DFT results

Within MACE-MPA-0 (machine-learned potential), cubic Hf₃Ir [No. 223] (remark: without LO-TO splitting) is found to have a highest-frequency Γ mode without LO–TO splitting of 132 cm-1.
rhombohedral Ge₃Sn₂S₂Te₃ [No. 160] was studied in PET-OMat-S (machine-learned potential) (remark: without LO-TO splitting), where its highest-frequency Γ mode without LO–TO splitting equals 230 cm-1.
Within MACE-MPA-0 (machine-learned potential), TiWAl6 [C2/m] (remark: without LO-TO splitting) is found to have a highest-frequency Γ mode without LO–TO splitting of 350 cm-1.
Within PET-MAD-S 1.6 (machine-learned potential), orthorhombic BeCd₃SeTe₃ [No. 38] (remark: without LO-TO splitting) is found to have a highest-frequency Γ mode without LO–TO splitting of 426 cm-1.
PdNi12Ag3 [P4/mmm] was studied in PET-OMat-S (machine-learned potential) (remark: without LO-TO splitting), where its highest-frequency Γ mode without LO–TO splitting equals 260 cm-1.
monoclinic In₃Al₂P₃As₂ [No. 8] was studied in PET-OMat-S (machine-learned potential) (remark: without LO-TO splitting), where its highest-frequency Γ mode without LO–TO splitting equals 404 cm-1.
rhombohedral Ag₃HgSe₂ [No. 155] was studied in SevenNet-l3i5 (machine-learned potential) (remark: doubtful: it relaxed to a cell whose proportions differ from the given one's by over 8%; without LO-TO splitting), where its highest-frequency Γ mode without LO–TO splitting equals 141 cm-1.
Within GGA-PBEsol, cubic CsBaH₃ [No. 221] (remark: without LO-TO splitting) is found to have a highest-frequency Γ mode without LO–TO splitting of 982 cm-1.
Within rVV10, trigonal Re₂Sn₂S₇Se [No. 156] (remark: without LO-TO splitting) is found to have a highest-frequency Γ mode without LO–TO splitting of 353 cm-1.
Within PET-OMat-S (machine-learned potential), orthorhombic RuCoNi₂ [No. 44] (remark: without LO-TO splitting) is found to have a highest-frequency Γ mode without LO–TO splitting of 280 cm-1.
Within PET-OMat-S (machine-learned potential), tetragonal Nb₅WCo₄ [No. 123] (remark: doubtful: it relaxed to a cell whose proportions differ from the given one's by over 8%; without LO-TO splitting) is found to have a highest-frequency Γ mode without LO–TO splitting of 240 cm-1.
Within r²SCAN, rock-salt ZrC [Fm-3m] (remark: without LO-TO splitting) is found to have a highest-frequency Γ mode without LO–TO splitting of 406 cm-1. When it is measured, the zone-centre TO phonon is 13 THz (zone-centre optical mode, TO and LO not distinguished).
Within GGA-PBEsol, trigonal K₂Ta₂Se₃S [No. 156] (remark: without LO-TO splitting) is found to have a highest-frequency Γ mode without LO–TO splitting of 366 cm-1.
ScCuZnAl [F-43m] was studied in HSE12 (remark: without LO-TO splitting), where its highest-frequency Γ mode without LO–TO splitting equals 270 cm-1.
orthorhombic PbMgSn₂Te₄ [No. 65] was studied in MACE-MPA-0 (machine-learned potential) (remark: without LO-TO splitting), where its highest-frequency Γ mode without LO–TO splitting equals 163 cm-1.
tetragonal Nb₅Au₂ [No. 139] was studied in PET-OMat-S (machine-learned potential) (remark: without LO-TO splitting), where its highest-frequency Γ mode without LO–TO splitting equals 209 cm-1.
C28H20N2O2S2 [P21/c] was studied in r²SCAN+D3(BJ) (remark: without LO-TO splitting), where its highest-frequency Γ mode without LO–TO splitting equals 3231 cm-1.
Within SevenNet-l3i5 (machine-learned potential), rhombohedral TaMo₂C₂ [No. 166] (remark: without LO-TO splitting) is found to have a highest-frequency Γ mode without LO–TO splitting of 604 cm-1.
Within PET-OMat-S (machine-learned potential), trigonal PtCu₂Al₃ [No. 164] (remark: without LO-TO splitting) is found to have a highest-frequency Γ mode without LO–TO splitting of 300 cm-1.
body-centered tetragonal NbO₂ [No. 88] (+1% equibiaxial strain in (001)) was studied in GGA-PBEsol (remark: without LO-TO splitting), where its highest-frequency Γ mode without LO–TO splitting equals 733 cm-1.
Within LDA, tetragonal Fe₉Co₂Ni [No. 123] (remark: without LO-TO splitting) is found to have a highest-frequency Γ mode without LO–TO splitting of 333 cm-1.
Within GGA-PBEsol, rhombohedral NbAl₅ [No. 155] (remark: without LO-TO splitting) is found to have a highest-frequency Γ mode without LO–TO splitting of 380 cm-1.
Within GGA-PBEsol, orthorhombic Ag₆Cu₂Zn [No. 69] (remark: without LO-TO splitting) is found to have a highest-frequency Γ mode without LO–TO splitting of 190 cm-1.
triclinic C₁₇H₁₃F₃O₅S [No. 2] (pressurized to 0.5 GPa) was studied in CHGNet 0.3.0+D3(BJ) (machine-learned potential) (remark: without LO-TO splitting), where its highest-frequency Γ mode without LO–TO splitting equals 3203 cm-1.
Within GGA-PBEsol, rock-salt ScN [No. 225] (-0.5% equibiaxial strain in (001)) (remark: without LO-TO splitting) is found to have a highest-frequency Γ mode without LO–TO splitting of 320 cm-1. Experimentally, ScN (Fm-3m) has a highest zone-centre phonon of 340.7 cm⁻¹ (film, spectroscopic ellipsometry).
tetragonal Rb₃O₄F [No. 139] was studied in SevenNet-0 (machine-learned potential) (remark: without LO-TO splitting), where its highest-frequency Γ mode without LO–TO splitting equals 1156 cm-1.
Cs2ZnGeSe4 [P4/nbm] was studied in SevenNet-0 (machine-learned potential) (remark: without LO-TO splitting), where its highest-frequency Γ mode without LO–TO splitting equals 245 cm-1.
monoclinic In₄GaSb₂As₃ [No. 8] was studied in PET-OMAD-S (machine-learned potential) (remark: without LO-TO splitting), where its highest-frequency Γ mode without LO–TO splitting equals 235 cm-1.
Within HSE, Ca2CdPt4Ge3 [P-4m2] (remark: without LO-TO splitting) is found to have a highest-frequency Γ mode without LO–TO splitting of 249 cm-1.
tetragonal Ba₂Pt₃HgSn₄ [No. 115] was studied in PET-OMat-S (machine-learned potential) (remark: without LO-TO splitting), where its highest-frequency Γ mode without LO–TO splitting equals 158 cm-1.
Within PET-MAD-S 1.6+D3(BJ) (machine-learned potential), orthorhombic ScNbF₈ [No. 38] (remark: without LO-TO splitting) is found to have a highest-frequency Γ mode without LO–TO splitting of 721 cm-1.
rhombohedral TiInCl₆ [No. 148] was studied in r²SCAN (remark: without LO-TO splitting), where its highest-frequency Γ mode without LO–TO splitting equals 273 cm-1.